Computed values

compound; space group; case; functional; remark; result; expt.
monoclinic InGa2AlO6; Cm; -; r²SCAN+D4; doubtful: it includes the strain energy of another functional's geometry; ΔH_f -2.37 eV atom⁻¹; -
cotunnite (PbCl2); Pnma; (010) surface, 4.5 Å film; r²SCAN; -; calculated bandgap 3.75 eV; PbCl2 (Pnma): band gap 4.86 eV (probably a direct gap, at an unstated temperature, from optical spectra, on microcrystals embedded in NaCl)
Bi3SbTe6; -; neutral antimony on the bismuth site (site 3 of 3) in a sheet, 20 atoms/cell; HSE06@PBE; -; E_vac − E_CBM 4.31 eV; -
trigonal ScAlP2; P3m1; -; GGA-PBEsol; -; static dielectric constant κ 12.8; -
HfZrS4; C2/m; sheet, 2 layers; HSE06@PBE; -; calculated minimum direct energy gap 2.004 eV; -
zircon (ZrSiO4); -; (110) facet, 9.4 Å thin film; PBE0@PBE; -; calculated bandgap 7.15 eV; bulk ZrSiO4 (body-centred tetragonal, I41/amd): band gap 6.5 eV (approximate experimental value)
orthorhombic Cd2GaTaP4; Pmm2; neutral tantalum on the gallium site, 32 atoms/cell; r²SCAN+D3(BJ); -; maximum local spin moment 0.242 Bohr magnetons; -
Ti2SiGe; P-6m2; (010) surface, 7.0 Å film; GGA-PBE; -; electron work function 3.05 eV; -